Computed values

- monoclinic Cu2ZnSnSe3S (Cm): r²SCAN dip position in the reflection spectrum 460 nm, reflectance at the dip minimum 24 %
- cubic Ge(SeO3)2 (Pa-3): HSE06 theoretical energy band gap 5.09 eV; vs experimental value: Ge(SeO3)2 (P21/c): band gap = 5.27 eV (powder, optical diffuse reflectance)